Calculated properties

When stannite Cu2ZnGeS4 is calculated with an independent-particle absorption spectrum (r2SCAN, shifted to HSE06's gap), the theoretical height of the onset of absorption above the band gap is 0.04 eV, the birefringence at 589 nm is 0.345 and the refractive index at 589 nm is 2.93. In experiments on Cu2ZnGeS4 (I-4), the refractive index is 2.65 (at 886 nm, variable-angle spectroscopic ellipsometry).
When Ga4Sb3As (P-43m) is calculated with r2SCAN+rVV10, harmonic, the root-mean-square displacement of Sb along one axis at 298 K by r2SCAN with dispersion forces is 0.0947 Å.
When HgSnS3 (P21/m) is calculated with r²SCAN, the theoretical band gap is 0.74 eV.
When ScZrOs2 (Fm-3m) is calculated with r²SCAN, the volume is 16.9 Å³ per atom.